Crystal; Space group; System; measured; Theory; Remark; Volume [Å³ per atom]
SnCSi6; R3m; -; -; GFN1-xTB (tight binding); -; 19.8
Ga4NAs3; Cmmm; -; -; MACE-MPA-0 (machine-learned potential); -; 17.2
Cu2Ti3TeP6O24; R3; under biaxial strain of +3% in the (0001) plane; -; DFT (PBEsol); -; 13.0
W3Mo4; Fmmm; under biaxial strain of +0.8% in the (001) plane; -; CHGNet 0.3.0 (machine-learned potential); -; 16.1
NiPdGe2; Pmn21; under biaxial strain of -4.5% in the (001) plane; -; r2SCAN meta-GGA; -; 14.3
SnSiGe2; R3m; +1% biaxial strain in the (0001) plane; -; GFN1-xTB (tight binding); -; 25.7
ferrous fluoride; P42/mnm; uniaxial strain ∥ [110]: -2%; unstrained FeF2 (P42/mnm): volume 12.17 Å³/atom (diffraction); DFT (PBEsol); not the ground state; 11.7
ScFeAl2O6; P-3m1; -; -; PET-OMat-S (machine-learned potential); not the ground state; 10.3